DFT results

Q: What does LDA give for CrO3 (space group Ama2) (compare: mixture)?
A: The volume in LDA is 13.08 Å³ per atom and the formation energy in LDA is -1.806 eV per atom.
In experiments on it, the volume is 14.71 Å³/atom (diffraction) and the formation enthalpy is -589.5 kJ/mol (298.15 K).

Task: estimate the vdW-DF3-opt2 result for IrSiTe3 (space group R-3, No. 148).
Answer: magnetic moment 0.0 μB per atom

Q: What does PBE give for BaRhBi (space group P63/mmc)?
A: The volume is 31 Å³ per atom.

Task: estimate the r2SCAN result for Co3Ni (space group Fm-3m, No. 225).
Answer: computed band gap 0.0 eV

Task: estimate the r2SCAN+rVV10 result for BaHgSe2 (space group Pnma, No. 62).
Answer: density 6.77 g/cm³ and cohesive energy 3.44 eV/atom

Task: estimate the r2SCAN result for CoFe2Se4 (space group P2/c).
Answer: formation energy -0.3 eV per atom

Q: What does r2SCAN+rVV10 give for In3TaS4 (space group I-43m)?
A: The magnetic moment is 0.0 μB per atom.

Task: estimate the r2SCAN result for UOs (space group P6_3/mmc, No. 194).
Answer: formation energy -0.2 eV per atom

Task: estimate the HSE06 result for silver bismuth sulfide (AgBiS2) (space group R-3m, No. 166).
Answer: computed band gap 1.1 eV
Experimentally, AgBiS2 (phase not stated) has a band gap of 0.9 eV (reflectivity).

Q: What does HSE06 give for uranyl hydroxide (UO2(OH)2) (space group Aea2, No. 41)?
A: The computed band gap is 4.6 eV.

Q: What does r2SCAN give for LiAu7 (space group Im-3m, No. 229)?
A: The density is 16.66 g/cm³, the energy above competing phases is 49 meV/atom and the states at Fermi level is 0.32 per eV per atom.

Q: What does r2SCAN give for ZrMn2P2 (space group I4/mmm)?
A: The volume is 14 Å³ per atom.

Q: What does r2SCAN give for Ti5W3B4N4 (space group Pmm2, No. 25)?
A: The volume is 10 Å³ per atom.

Q: What does PBE give for Mg6SiSb2Te (space group P1, No. 1)?
A: The volume is 28 Å³ per atom.

Task: estimate the PET-MAD, in a cluster expansion on structures that the potential relaxed and DFT didn't result for YAuSn (space group R3m) (pair: Sn Y) (remark: or higher).
Answer: disordering temperature by a learned potential's cluster expansion 4000 K and temperature of full disorder by a learned potential's cluster expansion 4000 K

Q: What does r2SCAN give for SrEuNb2O6 (space group Fm-3m, No. 225)?
A: The largest atomic moment is 6.84 μB, the magnetisation is 0.62 T, the size of the spin polarisation at Fermi level is 6 % and the lead of parallel spins over the best other order is 0.0 meV per magnetic atom.

Task: estimate the HSE06 result for monoclinic Na3Sc2(PO4)3 (space group Cc, No. 9).
Answer: volume 13 Å³ per atom
Measurements on Na3Sc2(PO4)3 (Cc) find a volume of 13.03 Å³/atom (diffraction).

Q: What does r2SCAN+rVV10 give for Ru2Sb (space group Fm-3m, No. 225)?
A: The volume is 18 Å³ per atom.

Task: estimate the r2SCAN result for bismuth chloride (BiCl3) (space group P6_3/m, No. 176).
Answer: formation energy -1.1 eV per atom
When BiCl3 (phase not stated) is measured, the formation enthalpy is -379.1 kJ/mol (298 K).

Q: What does r2SCAN+U give for NaAlVO4 (space group Cmc2_1, No. 36)?
A: The density is 4.14 g/cm³.

Task: estimate the r2SCAN result for LiYGe (space group P-62m, No. 189).
Answer: formation energy -0.8 eV per atom

Task: estimate the r2SCAN result for ZrVGe (space group P4/nmm, No. 129).
Answer: computed band gap 0.0 eV

Task: estimate the r2SCAN result for lithium niobate (LiNbO3) (space group Ama2, No. 40).
Answer: formation energy -2.6 eV per atom
Experiment gives LiNbO3 (rhombohedral, R3c) a formation enthalpy of -1342 kJ/mol, or -2.782 eV/atom (powder, 298 K, oxide melt solution calorimetry with thermochemical cycle).

Q: What does r2SCAN+U give for Zn3Fe9O16 (space group P-4m2)?
A: The volume is 11 Å³ per atom.